Computed values

Calculations on Zr2Fe3Ge (space group P63/mmc, No. 194) (uniaxial [0001] strain of +1%) with DFT-PBE yield a magnetic moment per atom of 0.69 Bohr magnetons per atom. With DFT (LDA), we obtain for MoMn3O8 (space group P2/m, No. 10) a magnetic moment per atom of 0.28 Bohr magnetons per atom. With DFT (LDA), we obtain for CrMn2GaN (space group P4/mmm, No. 123) a magnetic moment per atom of 0.41 Bohr magnetons per atom. Calculations on CePb2TaO6 (space group R3, No. 146) with DFT-PBE yield a magnetic moment per atom of 0.10 Bohr magnetons per atom. Calculations on Y3BiMn4O14 (space group R-3m, No. 166) with PBE+U yield a magnetic moment per atom of 0.55 Bohr magnetons per atom. With DFT-PBEsol, we obtain for FeB (space group Pnma, No. 62) (uniaxial [100] strain of -1.5%) a magnetic moment per atom of 0.54 Bohr magnetons per atom. Measurements on unstrained FeB (Pnma) find a saturation moment per atom of 0.549 μB (powder, magnetometry). Calculations on Fe (space group Fm-3m) (+3% biaxial strain in the (110) plane) with DFT-PBEsol yield a magnetic moment per atom of 0.85 Bohr magnetons per atom. Experiment gives unstrained Fe (phase not stated) a saturation moment per atom of 2.2 μB (300 K, bulk value). Calculations on MnCo6Pt (space group P4/mmm, No. 123) (+0.75% (100) biaxial strain) with DFT-PBE yield a magnetic moment per atom of 1.32 Bohr magnetons per atom. Calculations on α-Sr2CrO4 (space group I4/mmm) with DFT-PBEsol (remark: not the ground state) yield a magnetic moment per atom of 0.00 Bohr magnetons per atom. Calculations on PdMn (space group P4/mmm, No. 123) with DFT (LDA) yield a magnetic moment per atom of 0.00 Bohr magnetons per atom. Calculations on Fe3Co2Ni7 (space group Amm2) (+2% uniaxial strain along [001], other dimensions held) with DFT-PBEsol yield a magnetic moment per atom of 1.31 Bohr magnetons per atom. With DFT-PBE, we obtain for MnSe2 (space group Pa-3) (+3% biaxial strain in the (001) plane) (remark: not the ground state) a magnetic moment per atom of 0.35 Bohr magnetons per atom. When MnSe2 (P-3m1) is measured, the saturation moment per atom is 1.3 μB (monolayer, film, approximate, MBE-grown on GaSe-seeded GaAs). With DFT-r2SCAN, we obtain for Pt2Fe3 (space group Immm, No. 71) a magnetic moment per atom of 1.99 Bohr magnetons per atom. Calculations on BaNiGaF7 (space group C2/c, No. 15) with DFT-r2SCAN yield a magnetic moment per atom of 0.20 Bohr magnetons per atom. Calculations on SrMn3V4O12 (space group C2/m, No. 12) with DFT-r2SCAN yield a magnetic moment per atom of 0.25 Bohr magnetons per atom. Calculations on hexagonal close-packed Sm with PBEsol+SOC yield a magnetic moment per atom of 6.47 Bohr magnetons per atom. With vdW-DF2, we obtain for CdMnTe2 (space group Cm, No. 8) (under +1.5% shear between [100] and [010]) a magnetic moment per atom of 0.00 Bohr magnetons per atom. With HSEsol, we obtain for BaMnSb2 (space group I4/mmm, No. 139) a magnetic moment per atom of 0.00 Bohr magnetons per atom. Calculations on Co2B (space group I4/mcm, No. 140) (+3% (001) biaxial strain) with DFT (LDA) yield a magnetic moment per atom of 0.58 Bohr magnetons per atom. In experiments on unstrained Co2B (I4/mcm), the saturation moment per atom is 0.5222 μB (single crystal, easy-axis spontaneous magnetization from Arrott-Belov plots). With DFT-PBE, we obtain for Fe5Co4Pt2Ni3 (space group P4mm, No. 99) (uniaxial [001] strain of +3%, laterally clamped) a magnetic moment per atom of 1.70 Bohr magnetons per atom. Calculations on FeMn2CGe (space group P4/mmm) (on the lattice of FeMn2CSn) with DFT-PBEsol yield a magnetic moment per atom of 0.74 Bohr magnetons per atom. Calculations on Bi2FeAlO6 (space group R3) (+2% biaxial strain in the (0001) plane) with DFT-PBEsol (remark: not the ground state) yield a magnetic moment per atom of 0.50 Bohr magnetons per atom. Calculations on MnCoSn2 (space group Fm-3m, No. 225) (-2.4% (111) biaxial strain) with WC (remark: not the ground state) yield a magnetic moment per atom of 0.08 Bohr magnetons per atom. Calculations on TiBiFe2O6 (space group R3, No. 146) with LDA (VWN) yield a magnetic moment per atom of 0.02 Bohr magnetons per atom.